DFT results

[PET-MAD-S 1.6 (machine-learned potential)] cadmium mercury sulfide Cd5HgS6 [No. 156]: average volume per atom = 25 Å³ per atom
[rev-vdW-DF2] GaBNAs [Amm2]: average volume per atom = 17 Å³ per atom
[HSEsol] C4SiTa2Ti [No. 10]: average volume per atom = 10 Å³ per atom
[rVV10] HfS6Se4Sn4 [No. 156], biaxially strained by +0.75% in the (0001) plane: average volume per atom = 25 Å³ per atom
[MS-PBEl] YMn2Al2C [P4/mmm] (remark: doubtful): average volume per atom = 14 Å³ per atom
[DFT-r2SCAN] yttrium scandium indium nitride YScIn2N4 [No. 166], at 10 gigapascals: average volume per atom = 12 Å³ per atom
[DFT-HSE06] Co4Cu4MnNiPt2 [No. 139]: average volume per atom = 13 Å³ per atom
[DFT-r2SCAN] ordered Zn0.5Cd0.5SnPAs [No. 5]: average volume per atom = 25 Å³ per atom
[DFT-r2SCAN] intermetallic Hf2CuNi [No. 38]: average volume per atom = 16 Å³ per atom
[DFT-HSE06] silver mercury indium sulfide AgHg2InS4 [No. 121]: average volume per atom = 25 Å³ per atom
[HISS] BaAuZn3 [I4mm] (remark: doubtful: it relaxed to a cell whose proportions differ from the given one's by over 8%): average volume per atom = 23 Å³ per atom
[DFT-r2SCAN] intermetallic TiIrAgCu [No. 216]: average volume per atom = 15 Å³ per atom
[DFT-r2SCAN] tantalum germanide TaGe [No. 63]: average volume per atom = 17 Å³ per atom
[rVV10] GeSbTe3 [No. 11], at 1 gigapascals: average volume per atom = 31 Å³ per atom
[DFT-r2SCAN] Y2Ag2Se3S [Cm]: average volume per atom = 25 Å³ per atom
[PET-OMat-S (machine-learned potential)] intermetallic Hf2RhCu3 [No. 99], at 4 gigapascals: average volume per atom = 15 Å³ per atom
[r²SCAN+D3(BJ)] sodium thallium niobium oxide Na2TlNbO4 [No. 121]: average volume per atom = 16 Å³ per atom
[DFT-HSE06] ordered Hf0.25Ti0.75 [No. 123]: average volume per atom = 19 Å³ per atom
[DFT-r2SCAN] ordered Ta0.5Nb1.5Mn [No. 42]: average volume per atom = 16 Å³ per atom
[DFT-HSE06] rubidium copper iodide Rb3CuI2 [No. 71], biaxially strained by +1.5% in the (001) plane: average volume per atom = 52 Å³ per atom
[r²SCAN+SOC] intermetallic Cd7Sn [No. 225]: average volume per atom = 22 Å³ per atom
[PBEsol+D3(BJ)] ordered In0.5Al0.5N [No. 166], at 6 gigapascals: average volume per atom = 10 Å³ per atom
[MACE-MPA-0 (machine-learned potential)] HgZn4STe4 [I-4]: average volume per atom = 29 Å³ per atom
[DFT-PBEsol] Sc3As2S [P-3m1], +3.6% biaxial strain in the (0001) plane: average volume per atom = 20 Å³ per atom
[PBEsol+D3(BJ)] magnesium zinc fluoride MgZn2F6 [No. 162]: average volume per atom = 11 Å³ per atom
[DFT-PBEsol] calcium bismuth antimonide Ca2BiSb2 [No. 71], biaxially strained by -2.4% in the (100) plane: average volume per atom = 29 Å³ per atom
[r²SCAN+SOC] tantalum boride Ta3B4 [No. 71]: average volume per atom = 10 Å³ per atom [measured: volume 10.30 Å³/atom (diffraction)]
[DFT-HSE06] intermetallic MgZr2Sn [No. 139]: average volume per atom = 22 Å³ per atom
[PET-OMat-S (machine-learned potential)] ordered In0.8Al0.2P0.8Sb0.2 [No. 160]: average volume per atom = 27 Å³ per atom
[DFT-r2SCAN] intermetallic HfV3Ru4 [No. 123] (remark: doubtful): average volume per atom = 14 Å³ per atom
[PET-OMat-S (machine-learned potential)] intermetallic ZrTiNbAu [No. 99]: average volume per atom = 19 Å³ per atom
[MACE-MPA-0 (machine-learned potential)] intermetallic CrAu5 [No. 65], biaxially strained by -2.25% in the (001) plane: average volume per atom = 18 Å³ per atom